DFT results

aluminum gallium arsenide (AlGa₂As₃) (space group Cm) | r2SCAN | calculated band gap 1.47 eV
rock-salt YSe (space group Fm-3m) | PET-OMAD-S (machine-learned potential) | highest zone-centre vibration of the computed cell 209.5 cm⁻¹
intermetallic Li₃Ca (space group Pm3̄m) | PBE (remark: doubtful: it includes the strain energy of another functional's geometry) | energy of mixing from Ca and Li in the Fm-3m structure 59.18 meV/atom
Sn₂SeTe(112̄0) (space group R3̄m), film 8.6 angstroms in thickness | PBE (remark: doubtful: it includes the strain energy of another functional's geometry) | surface energy 0.19 J/m2
BiAlS3 (space group P3m1), sheet, 2 layers | r2SCAN+D4 (remark: doubtful) | ionization potential 4.03 eV
HgSnNP (space group P3m1), neutral Sn self-interstitial, 36-atom host supercell | PBE | calculated gap between filled and empty levels 0.000 eV
intermetallic WPb₂(0001) (space group P6₂22), film 12.7 angstroms in thickness | PBE | mean distance to the nearest neighbour 2.909 Å | distance between the film's outermost nuclei 10.78 Å | shortest distance between two atoms 2.722 Å
chalcopyrite CuGaTe₂(110) (space group I4̄2d), film 8.5 angstroms in thickness | PBEsol | ionization potential 4.76 eV
Mg3Zn2Cd3S8 (space group Pm) | LDA | formation energy -1.03 eV/atom
SnHfGe2 (space group R3m), (11-20) surface, 8.7 Å film | r2SCAN (remark: doubtful: the cells may differ in a second way, such as a distortion that only some of them made, so their differences needn't come from the stated change) | calculated band gap 0.00 eV
iridium palladium germanide (IrPdGe) (space group P4/nmm), Ni atom occupying a Pd lattice site, site fraction 1/8 | MACE-MPA-0 (machine-learned potential) | substitution energy 0.63 eV
hexagonal GaP, Zn atom occupying a Ga lattice site, site fraction 1/18 | PBE | calculated widest gap near the Fermi level 1.430 eV | calculated gap between filled and empty levels 0.000 eV [experiment: GaP (wurtzite, P63mc): band gap 2.13 eV (nanostructure, 4 K)]
Hg₂SeTe(112̄0) (space group R3m), film 4.6 angstroms in thickness | HSE03 | ionization potential 5.54 eV
Si₃C₂Ge(100) (space group Imm2), film 6.4 angstroms in thickness | PBEsol | mean distance to the nearest neighbour 1.927 Å | distance between the film's outermost nuclei 6.021 Å | shortest distance between two atoms 1.805 Å
Hf₃CN₂ (space group P3̄m1) | PBE | formation energy -1.55 eV/atom
CoAgSn2 (space group Pmn21), (100) surface, 7.8 Å film | PBEsol | mean distance to the nearest neighbour 2.564 Å | distance between the film's outermost nuclei 5.766 Å | shortest distance between two atoms 2.492 Å
intermetallic TaTiAl₈ (space group P2/m), Ga atom occupying an Al lattice site (site 1 of 4), site fraction 1/32 | r2SCAN+SOC (remark: doubtful: it includes the strain energy of another functional's geometry) | substitution energy 0.13 eV
matlockite-type BaFBr (space group P4/nmm), neutral Br interstitial, 24-atom cell, from the pure elements | PBE (remark: doubtful: it includes the strain energy of another functional's geometry) | formation energy 3.28 eV
zinc-blende AlP(110), film 7.7 angstroms in thickness | PBEsol+D3(BJ) | calculated band gap 1.33 eV [experiment: bulk AlP (F-43m): band gap 2.45 eV (300 K, indirect absorption edge)]
PbSi₂Ge₃(112̄0) (space group P3m1), film 8.3 angstroms in thickness | PBEsol (remark: doubtful: it includes the strain energy of another functional's geometry) | surface energy 0.81 J/m2
indium gallium aluminum phosphide (In₂Ga₂AlP₅) (space group Cm), (010) facet, film 7.9 angstroms in thickness | HSE06@PBE | calculated band gap 2.05 eV
intermetallic MnFe₂Ni (space group P4/mmm) | LDA (remark: doubtful) | density of states within about 0.2 eV of the Fermi level 1.194 states/eV per atom | mean Fermi velocity 2.966 10⁵ m/s | spin polarisation near the Fermi level 0.93 % | largest spin moment on one atom 1.484 μB | shear modulus (Hill average) 141.9 GPa | Young's modulus (Hill average) 360.4 GPa
rutile HfO₂(001), film 11.3 angstroms in thickness | HSE06@PBE | calculated smallest direct gap 5.139 eV [experiment: bulk HfO2 (monoclinic, P21/c): smallest direct gap 5.61 eV (powder, 300 K, diffuse reflectance)]
Mo₂ReS₃Se₃ (space group Cm), atomically thin sheet, N = 2 layers | r2SCAN+D3(BJ) | mean distance to the nearest neighbour 2.426 Å | height between the outermost atoms 9.649 Å | mean spacing of the layers 6.302 Å
nickel hafnium titanium oxide (Ni₂HfTiO₆) (space group R3) | PBE | magnetic moment 0.40 μB/atom
platinum palladium silicide (PtPdSi) (space group P6̄2m), (101̄0) facet, film 22.4 angstroms in thickness | PBE | work function 4.82 eV
NaCl-type CaSe, Cu atom occupying a Ca lattice site, site fraction 1/16 | SevenNet-l3i5 (machine-learned potential) | substitution energy 4.50 eV
HfGeSi4N8 (space group I-4), neutral H interstitial, 28-atom cell | r2SCAN+rVV10 | calculated widest gap near the Fermi level 1.719 eV | calculated gap between filled and empty levels 0.000 eV
intermetallic ZrCoBi (space group F4̄3m), neutral Co vacancy, 48-atom cell, chemical potentials of the pure elements | PBE | formation energy 1.56 eV
Ge₅STe₄ (space group Cm) | MACE-MPA-0 (machine-learned potential) | shear modulus (Hill average) 13.10 GPa | Young's modulus (Hill average) 34.25 GPa | Poisson's ratio (Hill average) 0.308 | longitudinal speed of sound in a polycrystal 2.917 km/s | transverse speed of sound in a polycrystal 1.538 km/s | elastic Debye temperature 170.3 K
WMo (space group Cmmm), (010) surface, 4.5 Å film | PET-MAD-S 1.6 (machine-learned potential) | surface energy 3.13 J/m2
HfTiNi2Sn2 (space group Pmn21), Bi substituting for Sn (next to 4 Hf, 4 Ni and 2 Ti), 1 in 8 | PET-MAD-S 1.6 (machine-learned potential) | substitution energy 0.80 eV